Calculated properties

GGA-PBEsol predicts that rock-salt PbSe (Fm-3m) (+2% biaxial strain in the (001) plane) (remark: without LO-TO splitting) has a highest phonon wavenumber at q = 0 (without LO–TO splitting) of 60 1/cm. Experimentally, unstrained PbSe (rock-salt, Fm-3m) has a zone-centre TO phonon of 5.5 meV. PET-OMat-S (machine-learned potential) predicts that WGeSi2O8 (Pmmm) (remark: without LO-TO splitting) has a highest phonon wavenumber at q = 0 (without LO–TO splitting) of 910 1/cm. CHGNet 0.3.0 (machine-learned potential) predicts that IrCu$_{2}$ (P$\bar{3}$m1, no. 164) (biaxial ε$_{∥}$ = -4.5%, (0001) plane) (remark: without LO-TO splitting) has a highest phonon wavenumber at q = 0 (without LO–TO splitting) of 208 1/cm. PET-OMat-S (machine-learned potential) gives Cu$_{3}$Mg$_{2}$CdSb$_{4}$ (P$\bar{4}$2m, no. 111) (remark: without LO-TO splitting) a highest phonon wavenumber at q = 0 (without LO–TO splitting) of 220 1/cm. PET-MAD-S 1.6 (machine-learned potential) predicts that K2SrCdSb2 (Pmc21) (remark: without LO-TO splitting) has a highest phonon wavenumber at q = 0 (without LO–TO splitting) of 158 1/cm. PET-OMat-S (machine-learned potential) predicts that ZnTiCO (R3m, no. 160) (remark: without LO-TO splitting) has a highest phonon wavenumber at q = 0 (without LO–TO splitting) of 742 1/cm. GGA-PBEsol predicts that CdHgSSe (P3m1, no. 156) (biaxial ε$_{∥}$ = -1%, (0001) plane) (remark: without LO-TO splitting) has a highest phonon wavenumber at q = 0 (without LO–TO splitting) of 260 1/cm. PET-OMAD-S (machine-learned potential) gives TaVSe$_{5}$ (Pm, no. 6) (remark: without LO-TO splitting) a highest phonon wavenumber at q = 0 (without LO–TO splitting) of 395 1/cm. GGA-PBEsol gives a 2D form of GeBi$_{2}$Te$_{4}$ (under an in-plane biaxial strain of +2%) (remark: without LO-TO splitting) a highest phonon wavenumber at q = 0 (without LO–TO splitting) of 169 1/cm. PET-OMat-S (machine-learned potential) predicts that Ni$_{2}$CN (P4/mmm, no. 123) (remark: without LO-TO splitting) has a highest phonon wavenumber at q = 0 (without LO–TO splitting) of 291 1/cm. r2SCAN+D3(BJ)-ATM predicts that MgSiO$_{3}$ (magnesium metasilicate) (C2/m, no. 12) (uniaxial strain ε = +2.25% along [010]) (remark: without LO-TO splitting) has a highest phonon wavenumber at q = 0 (without LO–TO splitting) of 1049 1/cm. As measured, unstrained MgSiO3 (R-3) has a highest zone-centre phonon of 802 cm⁻¹ (powder, 293 K, Raman spectroscopy). r²SCAN gives CoV$_{2}$ (Fm$\bar{3}$m, no. 225) (remark: without LO-TO splitting) a highest phonon wavenumber at q = 0 (without LO–TO splitting) of 259 1/cm. PET-OMat-S (machine-learned potential) gives ScNbSi4 (I4/mmm) (remark: without LO-TO splitting) a highest phonon wavenumber at q = 0 (without LO–TO splitting) of 408 1/cm. optB88-vdW predicts that PbGe3S2Se2 (Imm2) (remark: without LO-TO splitting) has a highest phonon wavenumber at q = 0 (without LO–TO splitting) of 243 1/cm. r²SCAN predicts that TiReSi (P-62m) (+1% uniaxial strain along [0001]) (remark: without LO-TO splitting) has a highest phonon wavenumber at q = 0 (without LO–TO splitting) of 481 1/cm. GGA-PBEsol predicts that Ca$_{3}$AsSb (Pm$\bar{3}$m, no. 221) (+2.4% [110] uniaxial strain, lateral dimensions fixed) (remark: without LO-TO splitting) has a highest phonon wavenumber at q = 0 (without LO–TO splitting) of 317 1/cm.